First-principles data

At the HSE06 level, CrB2 in R-3m shows a volume of 8 Å³ per atom. Measurements on CrB2 (P6/mmm) find a volume of 7.82 Å³/atom (diffraction).
At the r2SCAN level, PbS2 in Pnnm shows a volume of 28 Å³ per atom.
According to LDA, GaB2P2Sb in P3m1 has a volume of 16 Å³ per atom.
At the PET-MAD-S 1.6 (machine-learned potential) level, ordered Sn0.125Si0.875 in P3m1 shows a volume of 22 Å³ per atom.
According to HSE06, Zn2Pt2LaBa in P-3m1 has a volume of 25 Å³ per atom.
At the rVV10 level, HfSn2S3Se3 in P3m1 shows a volume of 25 Å³ per atom.
According to PBEsol, SnCdCs2I6 in Fm-3m has a volume of 43 Å³ per atom.
At the rVV10 level, TaF2Cl2 in P2/c (at 4.5 GPa) shows a volume of 17 Å³ per atom.
According to PBEsol, ordered K0.5Na0.5CdBi in P4mm has a volume of 31 Å³ per atom.
According to HSE06, SnZnCa in F-43m has a volume of 25 Å³ per atom. Measurements on SnZnCa (P63mc) find a volume of 23.86 Å³/atom (diffraction).
At the HISS level, ZnCo2Y in R3m (remark: doubtful: it relaxed to a cell whose proportions differ from the given one's by over 8%) shows a volume of 18 Å³ per atom.
According to optPBE-vdW, ordered Zr0.5Ti0.5 in P-3m1 ((4+4) SL) has a volume of 20 Å³ per atom.
According to PBEsol, AlN in F-43m (+3% biaxial strain in the (001) plane) has a volume of 11 Å³ per atom. In experiments on unstrained AlN (P63mc), the volume is 10.43 Å³/atom (diffraction).
At the r2SCAN level, Mg3Sn3S2Se4 in P-3m1 shows a volume of 23 Å³ per atom.
According to SevenNet-0 (machine-learned potential), Ga3Ni2Co in P4/mmm (external pressure of 2 GPa) has a volume of 12 Å³ per atom.
At the HISS level, ordered Ga0.75Al0.25Sb0.25P0.75 in Pm shows a volume of 22 Å³ per atom.
According to PET-OMAD-S (machine-learned potential), ZnCu2Au in P4/mmm has a volume of 13 Å³ per atom.
At the r2SCAN+D3(BJ) level, B4Se4Cl3F in Amm2 shows a volume of 24 Å³ per atom.
At the r2SCAN+rVV10 level, PbHf2 in I4/mcm shows a volume of 23 Å³ per atom.
According to EAM (force field), Ag3Ni in Pmmm (remark: doubtful: it relaxed to a cell whose proportions differ from the given one's by over 8%) has a volume of 16 Å³ per atom.
At the r2SCAN level, HfZrTaN3 in C2/c shows a volume of 11 Å³ per atom.
At the r2SCAN-L level, BaGeP in P-6m2 shows a volume of 27 Å³ per atom.
At the PET-OMat-S (machine-learned potential) level, ordered AlP0.5Sb0.5 in R3m (+1.2% isotropic strain within the (0001) plane) shows a volume of 26 Å³ per atom.
According to HSE06+D3, PNO2F6 in C2/m (external pressure of 1 GPa) has a volume of 12 Å³ per atom.
At the rigid-ion Morse (force field) level, BaO in P63/mmc (at 2 GPa) shows a volume of 25 Å³ per atom.
According to r2SCAN, MoHfGe in Pnma (+0.5% isotropic strain within the (010) plane) has a volume of 17 Å³ per atom.
According to MACE-MPA-0 (machine-learned potential), ZrBaSe3 in Cmmm has a volume of 29 Å³ per atom.
At the HISS level, Cu4AuLi5 in Cmmm shows a volume of 14 Å³ per atom.
At the SevenNet-0 (machine-learned potential) level, SnMnCu2SSe3 in Cm shows a volume of 23 Å³ per atom.
According to r2SCAN+rVV10, rhombohedral perovskite CoLaO3 has a volume of 11 Å³ per atom. Measurements on CoLaO3 (Pm-3m) find a volume of 11.15 Å³/atom (diffraction).
According to LDA, Ir3Cr in Pm-3m has a volume of 13 Å³ per atom.
According to r2SCAN, AlGaSrTe2S2 in Pnc2 has a volume of 29 Å³ per atom.